Simulation summary

Compound, Symmetry, System, Method, Remark, Result, experiment
Be2Al6O11, P21, -, HSE, -, calculated least direct gap 7.30 eV, -
monoclinic Sc2SeS2, C2/c, -, HSE, -, calculated least direct gap 2.44 eV, -
Ni2HfZrS6, I41md, -, r²SCAN+rVV10, -, calculated least direct gap 0.21 eV, -
monoclinic Fe2BiSbO6, Cm, -, r²SCAN+U, -, calculated least direct gap 2.17 eV, -
orthorhombic lead(II) oxide (PbO), Ibam, -, HSE, -, calculated least direct gap 3.33 eV, "PbO (P4/nmm): smallest direct gap = 2.84 eV (300 K, optical absorption)"
Ca3SiO5, P63mc, -, HSE, -, calculated least direct gap 4.38 eV, -
monoclinic Sr2CuP2O8, C2/m, -, r²SCAN+U, -, calculated least direct gap 2.55 eV, -
hexagonal Be19N12S, P63/mmc, -, HSE, -, calculated least direct gap 4.66 eV, -
monoclinic ScMgSbO5, P21/c, -, r²SCAN+rVV10, -, calculated least direct gap 3.99 eV, -
MoTcO5, C2, -, r²SCAN+U, -, calculated least direct gap 0.27 eV, -
tetragonal Mg2LaH7, P41212, -, HSE, -, calculated least direct gap 3.75 eV, -
monoclinic In4C3PH11F12, Cm, -, HSE, -, calculated least direct gap 2.36 eV; calculated band gap with spin-orbit coupling 2.27 eV, -
monoclinic GaZn3PrN4, P21/m, no spin, r²SCAN, 4f levels left out, calculated least direct gap 1.09 eV, -
triclinic IrTiF5, P-1, -, r²SCAN+U, -, calculated least direct gap 0.24 eV, -
orthorhombic AlB2P3, Imm2, -, HSE, -, calculated least direct gap 1.53 eV, -
CaThAu2Sn2, P-4m2, -, HSE, -, calculated least direct gap 0.48 eV, -
tetragonal SnAlAu2ThY, P-4m2, -, HSE, -, calculated least direct gap 0.42 eV, -
monoclinic AlPtBiSe4, C2/m, -, r²SCAN+rVV10, -, calculated least direct gap 0.84 eV, -
tetragonal Ti2GeO6, P42/mnm, -, HSE, -, calculated least direct gap 3.02 eV; density 4.89 g/cm³; energy above competing phases 45 meV/atom, -
Hg3As4O12Br2, P-1, -, r²SCAN+rVV10, -, calculated least direct gap 1.09 eV, -
rhombohedral ZnSeF6, R-3, -, r²SCAN+rVV10, -, calculated least direct gap 5.52 eV, -
monoclinic GeMoO4, P2/c, -, HSE, -, calculated least direct gap 1.10 eV, -
Sr3MnO5, P4/nmm, -, r²SCAN+U, -, calculated least direct gap 1.26 eV, -
monoclinic Ba11Fe6O40As8, C2, -, r²SCAN, -, calculated least direct gap 1.69 eV, -